Simulation summary

1. Pb2Sn2Se3S (I4/mmm): r²SCAN heat of formation -0.54 eV atom⁻¹
2. cubic zirconia: AM05 theoretical smallest direct gap 3.819 eV; vs measured: ZrO2 (monoclinic, P21/c): smallest direct gap 5.3 eV (electron energy loss spectroscopy)
3. Sr3VCr2O9 (P6_3/mmc): r²SCAN magnetization M 0.00 μB per atom
4. Al6InN7 (R-3m): PBEsol hole effective mass mh* harmonically averaged over directions 0.716 m0
5. As4S4TeSe (Imm2), uniaxial strain ε = -1.5% along [100]: r2SCAN+D3(BJ) E_strained − E_unstrained 1.653 meV atom⁻¹, uniaxial stress (tension positive) -1.210 GPa
6. ZrSiC2 (P63mc): LAK hole effective mass mh* harmonically averaged over directions 0.309 m0
7. HfTa2NbN4 (P-6m2): PBEsol electronic density of states near the Fermi level (within about 0.2 eV) 0.187 states/eV per atom
8. CdHgSeTe (R3m), biaxially strained by +3% in the (0001) plane: PBE cell volume per atom 34.6 Å³/atom
9. Ga3PAs2 (P3m1): PBE theoretical smallest direct gap 0.516 eV
10. cesium hexachloropalladate(IV) (Fm-3m): GW (G0W0@PBE) theoretical band gap 3.75 eV
11. B3Sb2As (Imm2), biaxially strained by -1.5% in the (001) plane: TASK hole effective mass mh* harmonically averaged over directions 0.180 m0
12. copper aluminate spinel: MACE-MPA-0 (machine-learned potential) longitudinal acoustic velocity (polycrystalline average) 7.886 km/s, transverse acoustic velocity vT in polycrystalline form 3.965 km/s, Debye temperature from elastic constants 619.9 K
13. Re2SSe3 (P3m1): PET-OMat-S (machine-learned potential) (remark: doubtful: it includes the strain energy of another functional's geometry) heat of formation -0.12 eV atom⁻¹
14. Si5CGe4 (I-4m2), biaxially strained by +1% in the (001) plane: PBE cell volume per atom 19.4 Å³/atom
15. W5Mo (Cmmm): r²SCAN cell volume per atom 15.9 Å³/atom
16. Sn2SeO3 (R-3m): WC lowest ω_opt(Γ) (< 0 if imaginary) 57.70 1/cm